Calculated properties

Compound & Space group & Case & Method & Remark & Result & lab value \\
\hline
AuSb4 & Ccce & - & DFT (PBE) & doubtful & density of states within about 0.2 eV of the Fermi energy 0.436 states/eV per atom & - \\
Zn2SnGeO6 & R3 & -2% biaxial strain in the (0001) plane & DFT (PBE) & - & strain along the (0001) plane normal 1.562 % & - \\
body-centered cubic Mo & - & - & MS2 & - & average volume per atom 15.6 Å^3/atom & volume 15.59 Å³/atom (diffraction) \\
monoclinic NiPt₃IrFe₃ & #10 & - & MACE-MPA-0 (machine-learned potential) & - & minimum optical phonon frequency ω_min at the Γ point (imaginary modes negative) 45.89 cm^-1 & - \\
hexagonal GaBC & #187 & - & DFT (PBE) & - & formation energy 0.24 eV per atom & - \\
In2GaAlAs4 & Cm & - & DFT (PBEsol) & - & mean distance between the arsenic site and the 4 closest atoms 2.546 angstrom & - \\
trigonal Sn₂Bi₂Au₃Pt & #156 & - & SevenNet-l3i5 (machine-learned potential) & - & average volume per atom 24.5 Å^3/atom & - \\
Co2InGe & Fm-3m & - & DFT (PBEsol) & - & minimum optical phonon frequency ω_min at the Γ point (imaginary modes negative) 158.4 cm^-1 & - \\